{"compound": "monoclinic Sr₅MgS₆", "space_group": "C2/m", "method": "MVS", "calculated VBM–CBM gap [eV]": 3.21}
{"compound": "AgBi3S6", "space_group": "P-1", "system": "+0.8% uniaxial strain along [010]", "method": "r2SCAN", "cell parameter a [angstrom]": 4.198, "cell parameter along the b axis [angstrom]": 7.008, "unit-cell parameter c [angstrom]": 8.761, "density ρ [g/cm³]": 6.207, "average distance from each atom to its closest neighbor [angstrom]": 2.586, "d_min(S–first shell) [angstrom]": 2.410}
{"compound": "tetragonal LaRu₂B₂", "space_group": "I4/mmm", "method": "LDA+SOC", "density of states N(E) averaged over approximately E_F ± 0.2 eV [states/eV per atom]": 0.523}
{"compound": "cubic MgCdIn₄O₈", "space_group": "F-43m", "method": "MGGAC", "CBM effective mass [m0]": 0.25}
{"compound": "tetragonal RbK₂WS₄", "space_group": "I-42m", "method": "PBEsol", "average volume per atom [Å^3/atom]": 28.7}
{"compound": "rhombohedral Ca₂Pt₃Sn", "space_group": "R-3m", "method": "optB88-vdW", "density of states N(E) averaged over approximately E_F ± 0.2 eV [states/eV per atom]": 0.472}
{"compound": "orthorhombic Ca₂IrCuN₂", "space_group": "Pmmm", "method": "r2SCAN", "cell parameter a [angstrom]": 3.693, "cell parameter along the b axis [angstrom]": 3.706, "unit-cell parameter c [angstrom]": 6.983, "density ρ [g/cm³]": 6.324, "average distance from each atom to its closest neighbor [angstrom]": 2.070}
{"compound": "cubic BeCuP", "space_group": "F-43m", "method": "r2SCAN", "formation energy [eV/atom]": -0.16}
{"compound": "IrRh2Pt", "space_group": "I4/mmm", "method": "PBEsol", "intrinsic resistivity at 300 K [μΩ·cm]": 6.8}
{"compound": "chalcopyrite magnesium germanium phosphide", "system": "+2% biaxial strain in the (100) plane", "method": "SevenNet-0 (machine-learned potential)", "average volume per atom [Å^3/atom]": 23.0}
{"compound": "Fr4Na4Te3Se", "space_group": "I4mm", "method": "r2SCAN+D4", "harmonic mean of the directional hole effective masses [m0]": 0.966}
{"compound": "tetragonal RbMgAgTe₂", "space_group": "I-4m2", "method": "LDA", "CBM effective mass [m0]": 0.15}
{"compound": "GaAl2N3", "space_group": "Imm2", "system": "-2% biaxial strain in the (001) plane", "method": "r2SCAN", "remark": "without LO-TO splitting", "ω_max(Γ) [cm⁻¹]": 754}
{"compound": "monoclinic Cd₂HgSeTe₂", "space_group": "Cm", "method": "Stillinger-Weber (force field)", "G_Hill [GPa]": 20.36, "Young's modulus (Voigt–Reuss–Hill average) [GPa]": 53.19, "Voigt-Reuss-Hill Poisson ratio ν_VRH": 0.306, "aggregate compressional wave velocity V_P [km s⁻¹]": 3.316, "transverse sound velocity v_t of the polycrystalline aggregate [km s⁻¹]": 1.753, "θ_D from the mean sound velocity [K]": 184.3}
{"compound": "tetragonal Li₂CaTiO₄", "space_group": "I-42m", "method": "HSE06", "calculated smallest valence-to-conduction band gap at the same k-point [eV]": 6.371, "harmonic mean of the directional hole effective masses [m0]": 3.279}
{"compound": "hexagonal Fe₃PbSi₂", "space_group": "P-6m2", "method": "LDA", "calculated VBM–CBM gap [eV]": 0.00}
{"compound": "tetragonal Sr₃Sc₂O₅S", "space_group": "P4/mmm", "system": "+2.25% biaxial strain in the (001) plane, other dimensions held", "method": "PBEsol", "remark": "without LO-TO splitting", "ω_max(Γ) [cm⁻¹]": 724}
{"compound": "hexagonal SrHOI", "space_group": "P6₃mc", "system": "-3% biaxial strain in the (0001) plane", "method": "r2SCAN", "calculated smallest valence-to-conduction band gap at the same k-point [eV]": 3.955}
{"compound": "ScIrNiIn", "space_group": "F-43m", "method": "r2SCAN", "formation energy [eV/atom]": -0.59}
{"compound": "cubic Lu₃Zr", "space_group": "Pm-3m", "method": "rSCAN", "remark": "doubtful", "mean magnitude of the group velocity on the Fermi surface [10⁵ m/s]": 2.250}
{"compound": "rhombohedral FeSnF₆", "space_group": "R-3", "method": "PET-OMat-S (machine-learned potential)", "average volume per atom [Å^3/atom]": 15.1, "experiment": "volume = 14.09 Å³/atom (diffraction)"}
{"compound": "orthorhombic Al₃BP₃As", "space_group": "Pmm2", "method": "PBEsol", "transverse sound velocity v_t of the polycrystalline aggregate [km s⁻¹]": 4.288, "θ_D from the mean sound velocity [K]": 536.8}
{"compound": "tetragonal BaEu₄Sc", "space_group": "P4/mmm", "method": "PBEsol", "calculated VBM–CBM gap [eV]": 0.00}
{"compound": "Pd2Ga3", "space_group": "P-3m1", "method": "r2SCAN-L", "density of states N(E) averaged over approximately E_F ± 0.2 eV [states/eV per atom]": 0.283}